First-principles data

Formula  Symmetry  Case  Method  Remark  Result  experimental value
θ-Al2O3  C2/m  -1% uniaxial strain along [001]  rigid-ion Morse (force field)  -  average volume per atom 9 A^3/atom  unstrained Al2O3 (C2/m): volume = 9.37 Å³/atom (diffraction)
cubic PbInLi2  Fm-3m, no. 225  -  PBEsol  -  bulk modulus B 37 GPa  -
rhombohedral Ga4PAsSb2  R3m, no. 160  -  PBE  -  N(E) within ~0.2 eV of E_F 0.042 states/eV per atom  -
AlSc6InN8  C2/m  -  SevenNet-0 (machine-learned potential)  -  average volume per atom 11 A^3/atom  -
rhombohedral scandium aluminate (ScAlO3)  R3c, no. 161  -  r2SCAN+rVV10  doubtful: it includes the strain energy of another functional's geometry  E_form -3.6 eV atom⁻¹  -
cubic ZrRbCsCl6  F-43m, no. 216  +1.6% axial strain in the [110] direction  PBE  -  average volume per atom 33 A^3/atom  -
Nb2TiVS8  C2/m  -  PBEsol  -  E_form -1.0 eV atom⁻¹  -
monoclinic zirconium dioxide  -  -  LDA  doubtful: it includes the strain energy of another functional's geometry  E_form -3.8 eV atom⁻¹  formation enthalpy = -258.2 kcal/mol (baddeleyite)